DFT results

LiBSiSe4 (I-4)
functional: DFT (r2SCAN)
calculated lowest direct band-gap energy E_dir: 2.992 eV

2H-WSSe (P6₃mc), ε_biax = -2% in the (0001) plane
functional: PBE+D3(BJ)
calculated lowest direct band-gap energy E_dir: 1.905 eV
experimental value: WSSe (alloy, P63/mmc): optical gap 1.77 eV (1 layer, micro-photoluminescence peak)

ZnBeSeTe (P3m1), ε_biax = -1.5% in the (0001) plane
functional: DFT-PBEsol
calculated lowest direct band-gap energy E_dir: 1.171 eV

GeBiSbTe₄, 2D slab, +1% in-plane uniaxial strain perpendicular to the shortest lattice vector
functional: DFT-PBE
calculated lowest direct band-gap energy E_dir: 0.532 eV